Calculated properties

Compound & Symmetry & System & Theory & Remark & Result & experimental value \\
\hline
Mg(BrO$_3$)$_2$ & P2$_1$/c & - & r2SCAN & - & volume per atom 16 Å³ per atom & - \\
La(CN$_2$)I & P2$_1$/m & compare: mixture & PBE against the same mixture & - & formation energy from competing phases (GGA-PBE) 21 meV atom⁻¹ & - \\
hexagonal Rb$_3$Bi & - & - & HSE06 & - & calculated E$_g$^dir 0.39 eV & - \\
Ag$_3$SiF$_7$ & Cm & - & HSE06 & - & formation energy from the elements -2.1 eV atom⁻¹ & - \\
NaYS$_2$ & R$\bar{3}$m & - & r²SCANh & - & calculated band gap 3.3 eV & NaYS2 (R-3m): band gap = 4.01 eV (doped, band edge in photoluminescence excitation) \\
K$_2$Fe$_4$O$_7$ & P$\bar{3}$1m & - & r2SCAN & - & magnetic moment 0.0 μB/atom & - \\
LaMnAsO$_6$ & P312 & - & r2SCAN & - & B$_0$ 165 GPa & - \\
MnTaWO$_6$ & P4$_2$nm & - & PBE & - & density ρ 8.19 g/cm3; decomposition energy (negative if stable) 70 meV atom⁻¹; cohesive energy 6.53 eV atom⁻¹ & - \\
YThTeBr$_5$ & Pm & - & DD-r²SCANH with spin-orbit coupling & - & bandgap difference (lowest direct − fundamental, DD-r2SCANH) 0.11 eV & - \\
Cs$_2$HfF$_6$ & Cmcm & - & r2SCAN & - & volume per atom 18 Å³ per atom & Cs2HfF6 (P-3m1): volume = 19.65 Å³/atom (diffraction) \\
AcMn$_2$Al$_2$ & I4/mmm & - & r2SCAN & - & volume per atom 22 Å³ per atom & - \\
Mg$_2$VF$_6$ & P4$_2$/mnm & - & r²SCAN+U & the magnetic order is undecided & magnetic moment 0.3 μB/atom & - \\
Be2AlF7 & I4/mmm & - & r2SCAN & - & volume per atom 16 Å³ per atom & - \\
KCuTe & P6$_3$/mmc & - & HSE06 & - & calculated E$_g$^dir 1.66 eV & - \\
KZn4As3 & R-3m & - & HSE06 & - & calculated E$_g$^dir 0.68 eV & - \\
Zr$_5$Nb$_3$Cd$_2$Al$_4$ & Pmm2 & - & r2SCAN & - & formation energy from the elements -0.3 eV atom⁻¹ & - \\
ScPt2Ge & P63/mmc & - & r2SCAN & - & density ρ 12.38 g/cm3; decomposition energy (negative if stable) 29 meV atom⁻¹; cohesive energy 5.83 eV atom⁻¹; density of states at the Fermi level 0.33 per eV per atom & - \\
Li2GeWO6 & R3 & - & r2SCAN & - & volume per atom 10 Å³ per atom & - \\
WO3 & P4/nmm & - & r²SCAN+rVV10 & - & rigidity modulus 100 GPa; elastic modulus 253 GPa & - \\
AlGeS & R$\bar{3}$m & start: HSE06 & GW (G0W0 from HSE06) & - & calculated band gap 1.5 eV & - \\
Cs$_2$Se & Cmce & - & rev-vdW-DF2 & - & magnetic moment 0.0 μB/atom & - \\
Ni7Ti2O11 & C2/m & - & r²SCAN+U & - & formation energy from the elements -1.8 eV atom⁻¹ & - \\
ordered K$_2$W$_{0.5}$Mo$_{0.5}$TcO$_6$ & I4$_1$/amd & - & r²SCAN+rVV10 & - & volume per atom 12 Å³ per atom & - \\
Pd$_2$ZnTl & I4/mcm & - & r2SCAN & - & formation energy from the elements -0.3 eV atom⁻¹ & - \\